DFT results

| compound | symmetry | system | method | remark | mean electron effective mass [electron masses] | measured |
|---|---|---|---|---|---|---|
| Mg₂Cd₂SSeTe₂ | Pmm2 | +1% biaxial strain parallel to (001), zero out-of-plane strain | r2SCAN | - | 0.18 | - |
| GeSiO₄ | C2 | pressure: 3 GPa | PBE+D3(BJ) | - | 0.56 | - |
| α-silicon nitride | - | +0.5% biaxial strain parallel to (0001) | GFN1-xTB (tight binding) | - | 0.87 | Si3N4 (amorphous): electron mass 0.5 m_e (film, approximate value) |
| NaLiAg₂In₄S₈ | C2 | +4.5% biaxial strain parallel to (001) | r2SCAN | - | 0.21 | - |
| Na₃LiNb₄O₁₂ | C2 | +0.75% biaxial strain parallel to (001) | r2SCAN | - | 3.25 | - |
| YScTaNbO₈ | P2 | - | LAK | - | 2.19 | - |
| gallium(II) telluride | - | atomically thin sheet, lattice fixed to that of GaSe | MS2 | - | 0.27 | - |
| MgSnS₂ | P4/nmm | pressure: 2 GPa | LDA | - | 0.74 | - |
| MnI2 | C2/m | - | LDA | doubtful | 1.29 | - |
| MgCdZn2O4 | Cm | - | PBEsol | - | 0.16 | - |
| BaPbZr₂O₆ | I4mm | lattice fixed to that of BaPbTi₂O₆ | PBEsol | - | 0.36 | - |
| GeScSb₃S₇ | P3m1 | - | rVV10 | - | 0.26 | - |
| Y2InN3 | I4/mmm | - | RPBE | doubtful | 0.29 | - |
| LaBiAl₂O₆ | P4/mmm | - | r2SCAN | doubtful | 0.73 | - |
| wurtzite indium(III) phosphide | P6₃mc | - | PBEsol | - | 0.05 | InP (P63mc): electron mass 0.078 m_e (nanostructure, along c, magneto-photoluminescence up to 29 T) |
| SrMgBr₄ | P4/mmm | - | PBE | - | 0.32 | - |